Within GFN1-xTB (tight binding), trigonal ordered AgCl₀.₅I₀.₅ [P3m1] is found to have a computed bandgap energy of 2.31 eV.

cubic Ba₂CaIrO₆ [Fm3̄m] (+2.4% axial strain along [001] at fixed cross-section) was studied in DFT-PBE (remark: not the ground state), where its largest local magnetic moment (spin contribution) equals 1.134 Bohr magnetons, its strain energy per atom equals 4.964 meV atom⁻¹ and its σ (uniaxial, tension positive) equals 4.447 GPa.

trigonal Y₂CdSe₄ [P3m1] was studied in revTPSS, where its hole effective mass (harmonic mean over directions) equals 1.821 mₑ.

A two-dimensional (2D) nanosheet of TiMo₂S₄Se₂ was studied in DFT-r2SCAN (remark: doubtful: it includes the strain energy of another functional's geometry), where its formation energy from the elements equals -0.96 eV atom⁻¹.

wurtzite zinc telluride was studied in PBE0@PBE, where its computed bandgap energy equals 2.97 eV. As measured, ZnTe (P63mc) has a band gap of 2.3 eV (nanostructure, micro-photoluminescence of single nanowires at room temperature).

lonsdaleite silicon (-1% [11̄00] uniaxial strain) was studied in PW91 (remark: without LO-TO splitting), where its highest optical phonon frequency at Γ equals 503 cm⁻¹. When unstrained Si (4-layer polytype, P63/mmc) is measured, the highest zone-centre phonon is 516 cm⁻¹ (powder, Raman at room temperature).

Within PBE+U, monoclinic NiZnMn₄O₈ [C2/m] is found to have a formation energy from the elements of -1.73 eV atom⁻¹.

rhombohedral BaAg₂Pb [R3̄m] (-1% [0001] uniaxial strain) was studied in DFT-PBEsol, where its computed bandgap energy equals 0.00 eV.

Within DFT-PBEsol, monoclinic hafnium silicate [C2] is found to have a hole effective mass (harmonic mean over directions) of 1.496 mₑ.

monoclinic Ge₂OF₂ [C2/m] was studied in DFT-r2SCAN, where its m_e* equals 1.31 mₑ.

Within PW91, cubic CuGaSi [F4̄3m] (lattice parameters set to AgGaSi values) is found to have a density of states within about 0.2 eV of the Fermi energy of 0.332 states/eV per atom and an average v_F of 8.818 10⁵ m/s.

Within WC, CuAlBr4 [C2/m] is found to have a computed minimum direct band gap of 1.266 eV. As measured, CuAlBr4 (P-42c) has an optical gap of 4.39 eV (powder, diffuse reflectance onset).

Within DFT-PBE, orthorhombic KLaZr₂O₆ [Pmma] is found to have a mean atomic volume of 14.2 Å3/atom.

Within DFT-PBE, tetragonal La₂NiTi₃O₁₀ [I4̄m2] (biaxially strained by +1.5% in the (110) plane) is found to have a density of states within about 0.4 eV of the Fermi energy of 0.163 states/eV per atom.

Within DFT-PBE, 8H-zinc sulfide (+1.5% axial strain along [0001] at fixed cross-section) is found to have an average nearest-neighbor distance ⟨d_NN⟩ of 2.365 Å, a minimum first-shell distance around S of 2.364 Å and a distance from sulfur to the furthest atom in its first coordination sphere of 2.380 Å.

matlockite-type BaFCl was studied in PBE+D3, where its computed minimum direct band gap equals 5.807 eV.

rhombohedral NbMoCSi [R3m] (biaxially strained by -3.6% in the (112̄0) plane, cell otherwise fixed) was studied in DFT-r2SCAN, where its density of states within about 0.2 eV of the Fermi energy equals 0.717 states/eV per atom, its average v_F equals 3.940 10⁵ m/s, its strain energy per atom equals 56.25 meV atom⁻¹ and its average in-plane normal stress (+ tensile, − compressive) equals -20.17 GPa.

CuAu-ordered In₀.₅Ga₀.₅Sb (strained +1.8% in shear between [100] and [001]) was studied in MACE-MPA-0 (machine-learned potential), where its frequency of the lowest Γ-point optical mode (negative values denote imaginary frequencies) equals 49.94 cm⁻¹.

orthorhombic strontium titanate [Amm2] was studied in GLLB-SC (remark: doubtful), where its hole effective mass (harmonic mean over directions) equals 1.033 mₑ.

tetragonal BaSrZrSnO₆ [P4₂/mmc] was studied in DFT-PBE (remark: doubtful: it includes the strain energy of another functional's geometry), where its total energy with respect to the F4̄3m-ordered phase equals 8.079 meV atom⁻¹.

Within DFT-PBEsol, In2GaAlN4 [Cm] (+1.6% biaxial strain in the (001) plane) is found to have a hole effective mass (harmonic mean over directions) of 0.253 mₑ, a strain energy per atom of 5.356 meV atom⁻¹ and an average in-plane normal stress (+ tensile, − compressive) of 4.161 GPa.

Within optB88-vdW, c-indium oxide (remark: doubtful: it includes the strain energy of another functional's geometry) is found to have a formation energy from the elements of -1.81 eV atom⁻¹. When In2O3 (Ia-3) is measured, the formation enthalpy is -926 kJ/mol (bixbyite).

wurtzite gallium nitride (-0.5% [112̄0] uniaxial strain) was studied in Stillinger-Weber (force field), where its strain energy per atom equals 0.252 meV atom⁻¹ and its σ (uniaxial, tension positive) equals -1.402 GPa.

monoclinic CoZnO₂ [Cm] was studied in MACE-MPA-0 (machine-learned potential), where its frequency of the lowest Γ-point optical mode (negative values denote imaginary frequencies) equals 89.06 cm⁻¹.

trigonal ordered Ga₀.₅Al₀.₅N [P3m1] was studied in DFT (LDA), where its hole effective mass (harmonic mean over directions) equals 0.667 mₑ.

rhombohedral Ca₃Mn₂O₈ [R3̄m] was studied in DFT-PBEsol, where its total magnetic moment per atom equals 0.31 μB/atom.

monoclinic Pb₄SSeTe₂ [C2/m] was studied in MACE-MPA-0 (machine-learned potential), where its mean atomic volume equals 32.0 Å3/atom.

rhombohedral NaKTa₂O₆ [R3] (under an applied pressure of 2 GPa) was studied in DFT-PBEsol, where its computed minimum direct band gap equals 2.272 eV.

Co3In2Te2 [R-3m] (no spin) was studied in DFT-PBEsol, where its density of states within about 0.4 eV of the Fermi energy equals 1.026 states/eV per atom and its relative energy (reference: run with ferromagnetic initial moments) equals 11.49 meV per Co atom.

Within PBE+U, FeF2 [P42/mnm] is found to have a computed bandgap energy of 2.72 eV.

Within DFT-PBE, alpha-quartz SiO2 [P3221] (remark: doubtful: it includes the strain energy of another functional's geometry) is found to have a ΔE (vs. Ima2 phase) of 4.96 meV atom⁻¹.

tetragonal BaSrHfSnO₆ [P4₂/mmc] (biaxially strained by -1.5% in the (001) plane) was studied in DFT-PBEsol, where its mean atomic volume equals 13.6 Å3/atom.